DFT results

Zr2TiSiO8 [Imm2]; PBEsol; lowest optical phonon frequency at Γ (imaginary shown as negative) -61.63 cm-1; one-third of the trace of the high-frequency dielectric tensor 5.547; long-wavelength index of refraction (isotropic average) 2.355
KMgZnBO$_3$Cl$_2$ [R3]; PBEsol; harmonic average of the effective mass of holes over crystal directions 2.709 m₀; G$_H$ 13.97 GPa; VRH-averaged elastic modulus E 36.44 GPa; frequency of the highest optical mode at Γ in the computed cell 1260 cm-1; ΔH$_{mix}$ relative to KZn$_2$BO$_3$Cl$_2$ (R32) and KMg$_2$BO$_3$Cl$_2$ (R32) -1.817 meV per atom; VRH Poisson's ratio 0.305
AgZnIn [F$\bar{4}$3m]; SG4 (remark: without LO-TO splitting); highest phonon wavenumber at q = 0 (without LO–TO splitting) 158 cm-1
ScSeF [C2/m], under biaxial strain of +1.5% in the (001) plane; HSE06+D3; unit cell dimension a 9.540 Å; b-axis length 3.794 Å; length of lattice vector c 6.344 Å; mass density 4.359 g/cm3; nearest-neighbor distance averaged over all atoms 2.333 Å; shortest bond length from F to its first coordination sphere 2.182 Å
ScZnGaSi [Pmmm], cell parameters taken from ScZnGaAl; r2SCAN (remark: doubtful); average band velocity magnitude at E$_F$ 6.565 10⁵ m/s
W$_3$Rh$_5$ [Amm2]; r²SCAN+SOC (remark: doubtful: the average over energy may be far from the value at the Fermi level itself, and can even change the other way); N(E) within ~0.2 eV of E$_F$ 0.782 states/eV per atom
NaRuPb$_2$O$_6$ [R3]; HSE06 (remark: doubtful: it relaxed to a cell whose proportions differ from the given one's by over 8%); C44 30.39 GPa; max. atomic spin moment m$_s$ 1.729 Bohr magnetons; VRH Poisson's ratio 0.295; longitudinal wave velocity of the polycrystalline aggregate 4.015 km/s; v$_t$ (polycrystal) 2.163 km/s; Debye characteristic temperature from elastic data 298.0 K
Sr$_4$Se$_3$Te [I4/mmm]; PBEsol; bulk modulus B 42 GPa
CuHfO$_3$ [R3c]; rev-vdW-DF2; magnetization M 0.2 μB/atom
Rb$_4$Se$_3$S [P3m1]; MS2; volume 38 A^3/atom
TlGaO$_2$Cl$_2$ [C2/c]; r²SCAN+D4 (remark: doubtful); harmonic average of the effective mass of holes over crystal directions 1.882 m₀
MgCrF6 [R-3]; HSE06 (remark: without LO-TO splitting); highest phonon wavenumber at q = 0 (without LO–TO splitting) 679 cm-1
MoNiCu$_2$ [P4mm]; LDA; volume 12 A^3/atom
SrVF$_6$ [R$\bar{3}$m], under biaxial strain of +1% in the (11$\bar{2}$0) plane; HSE06; (11$\bar{2}$0) out-of-plane strain -1.868 %
foordite SnNb$_2$O$_6$; LDA; calculated E$_g$ 1.8 eV; vs measured: band gap = 2.4 eV
LiPr$_2$Se$_3$H [Immm]; v2-sregTM; magnetization M 0.6 μB/atom
Sr2CrTaO6 [I4/m]; PBEsol (remark: not the ground state); calculated E$_g$ 0.7 eV
BaGaAlSe4 [P4/nbm], +1.5% biaxial strain in the (001) plane, other dimensions held; rev-vdW-DF2; energy relative to the unstrained structure 2.572 meV per atom; mean in-plane stress (negative in compression) 0.910 GPa
Sn2Zn2Se3Te [Cm]; LDA (remark: doubtful: the gap is so narrow that the bands may be inverted); electron effective mass m* 0.21 m₀
LaScNi$_2$Sn$_2$ [P$\bar{3}$m1], +1.5% [11$\bar{2}$0]/[0001] shear strain; PBEsol; lowest optical phonon frequency at Γ (imaginary shown as negative) 90.04 cm-1
ZrSn$_3$Te$_8$ [R$\bar{3}$m]; HSE06+D3(BJ); calculated E$_g$ 0.0 eV
La$_2$Au$_4$ZnGaIn$_2$ [C222]; MACE-MPA-0 (machine-learned potential); volume 23 A^3/atom
VMoN2 [Pnnm]; PET-MAD-S 1.6 (machine-learned potential); volume 9 A^3/atom
MoCoP [P$\bar{6}$2m]; LDA; N(E) within ~0.2 eV of E$_F$ 0.702 states/eV per atom
K$_3$H$_2$F [Immm], at 4.5 GPa; PBEsol; static ε$_r$ 6
hcp Ru; LAK; N(E) within ~0.2 eV of E$_F$ 0.803 states/eV per atom; average band velocity magnitude at E$_F$ 6.796 10⁵ m/s
hexagonal Na$_3$Sb, at 4 GPa; EV93; calculated E$_g$ 1.2 eV; vs measured: Na3Sb (α, P63/mmc) at ambient pressure: band gap = 1.1 eV
Ba$_2$Ca$_2$SiGeSe$_8$ [Pm]; LDA (remark: doubtful: it includes the strain energy of another functional's geometry); ΔH$_f$ -1.3 eV/atom
LiRhF$_4$ [Cmmm], -1.2% strain applied along the [010] axis; HSE06; first-shell F bond distance (max.) 2.201 Å; mean transverse strain ε$_{trans}$ 0.122 %
KSr$_2$Nb$_3$O$_{10}$ [P4/mmm]; r2SCAN; volume 15 A^3/atom
Ba$_5$Ga [P4/mmm]; HSE06 (remark: doubtful: it includes the strain energy of another functional's geometry); ΔH$_f$ -0.1 eV/atom
ZnHgGe$_2$O$_6$ [R3]; PBEsol; bulk modulus B 190 GPa